First-principles data

## zircon-type lutetium orthovanadate
LDA results
computed minimum direct band gap: 2.91 eV
observed: band gap = 3.87 eV (luminescence excitation spectra)

## monoclinic CsInTe2 (No. 15)
SCAN results
computed minimum direct band gap: 1.77 eV

## monoclinic barium pentatitanate (No. 14)
RPBE results
computed minimum direct band gap: 2.79 eV

## cadmium thiogallate (CdGa2S4), using the r²SCAN-relaxed structure
an optimally tuned hybrid with spin-orbit coupling results
computed minimum direct band gap: 3.81 eV
observed: smallest direct gap = 3.25 eV (thiogallate, 300 K, forbidden transition, optical)

## cubic rubidium hexaiodotellurate, geometry optimized at the r²SCAN+rVV10 level
DD-RSH-CAM with spin-orbit coupling results
computed minimum direct band gap: 2.34 eV

## tetragonal bismuth oxide iodide (No. 129)
HSE06 results
remark: it relaxed far from the starting structure
computed minimum direct band gap: 2.76 eV
observed: smallest direct gap = 1.94 eV (298 K, optical absorption)

## orthorhombic Sr2SnSe5 (No. 18)
LAK results
computed minimum direct band gap: 1.55 eV

## alpha-zinc molybdate
r2SCANh results
computed minimum direct band gap: 4.95 eV
observed: optical gap = 3.96 eV (roughly, as the cut-off of a 2 mm thickness, at an unstated temperature, by optical transmission, on a single crystal)

## tetragonal Cs2Hg6S7 (No. 102)
PBEsol results
computed minimum direct band gap: 0.62 eV
observed: band gap = 1.63 eV (tetragonal)

## defect stannite HgIn2Te4
PBE results
computed minimum direct band gap: 0.40 eV
observed: band gap = 0.9 eV (defect stannite, single crystal, 300 K, direct, E perpendicular to c, electroreflectance)

## β-Bi2Mo2O9
RPBE results
computed minimum direct band gap: 3.09 eV
observed: band gap = 3.1 eV

## orthorhombic K2AgVS4 (No. 70)
RPBE results
computed minimum direct band gap: 1.45 eV

## tetragonal Ba3InS4Cl (No. 140)
BLYP results
computed minimum direct band gap: 2.80 eV

## fergusonite LaNbO4 (C2/c)
HSEsol results
computed minimum direct band gap: 5.40 eV
observed: band gap = 4.35 eV (monoclinic fergusonite, powder, UV-vis diffuse reflectance)

## orthorhombic lead tetraborate (No. 31)
HSE06 results
computed minimum direct band gap: 6.29 eV

## Th2Se5 (Pbcn), on the r2SCAN structure
CAM-B3LYP results
computed minimum direct band gap: 3.63 eV

## NiTa2O6 (P42/mnm), on the r2SCAN+U structure
r2SCANh results
computed minimum direct band gap: 4.21 eV

## pyrophanite (manganese(II) titanate) (No. 148)
HSE06 results
computed minimum direct band gap: 3.76 eV

## rock-salt potassium bromide (No. 225)
optB88-vdW results
computed minimum direct band gap: 4.36 eV
observed: band gap = 7.4 eV

## K2S (Fm-3m), on the r2SCAN+rVV10 structure
DD-r2SCANH results
computed minimum direct band gap: 4.97 eV

## CuCd(SeO3)2 (P21/c)
HSEsol results
computed minimum direct band gap: 3.92 eV

## α-Fe2O3 (R-3c)
PBE+D3 results
computed minimum direct band gap: 0.54 eV
observed: smallest direct gap = 2.58 eV (corundum, photoelectrochemical spectral response)

## monoclinic KZn4(BO3)3 (No. 13), using the r²SCAN-relaxed structure
HSE06 results
computed minimum direct band gap: 4.78 eV

## orthorhombic Ba2SmInTe5 (No. 36), geometry optimized at the r²SCAN+rVV10 level
CAM-B3LYP results
remark: 4f levels left out
computed minimum direct band gap: 3.71 eV